Simulation summary

When monoclinic CsHSO4 is calculated with DFT (PBE), the V/N is 17.9 Å^3/atom. In experiments on CsHSO4 (P21/c), the volume is 16.34 Å³/atom (diffraction).

When Pd3Hg (space group P63/mmc, No. 194) is calculated with PET-OMAD-S (machine-learned potential), the V/N is 15.7 Å^3/atom.

When a (1 1 0) slab of RuFe2Ni (space group P4/mmm, No. 123) (8.4 Å thick film) is calculated with DFT (PBE), the surface energy γ is 2.00 J m-2.

We ran DFT-LDA on a (1 0 0) slab of orthorhombic TiNiSi (space group Pnma, No. 62) (12.2 Å thick film) and found that its density of electronic states g(E) within roughly 0.2 eV on either side of the Fermi level is 0.576 states/eV per atom.

We ran PET-MAD-S 1.6 (machine-learned potential) on the (010) surface of LiAg3Br4 (space group C2/m) (6.1 Å film) and found that its surface energy γ is 0.36 J m-2.

We ran WC on a (10-10) slab of 2H-Si0.5Ge0.5 (10.3 Å thick hydrogen-passivated film) and found that its ionization potential is 4.41 eV.

We ran WC on a 2D sheet of LaYC2I2 (space group Cm, No. 8) (layer number N = 1) and found that its density of electronic states g(E) within roughly 0.2 eV on either side of the Fermi level is 0.277 states/eV per atom.

We ran DFT (PBE) on neutral interstitial B (B_i) in L12 PtNi3 (32-atom host supercell, Ni-rich regime) and found that its formation enthalpy is -0.14 eV.